Within HSE06@PBE, the zinc-blende ZnSe(110) surface (6.0 Å thick film) is found to have a CBM depth below vacuum of 3.4 eV. Measurements on it find an electron affinity of 4.12 eV ((110) face, photoemission ionisation energy minus band gap).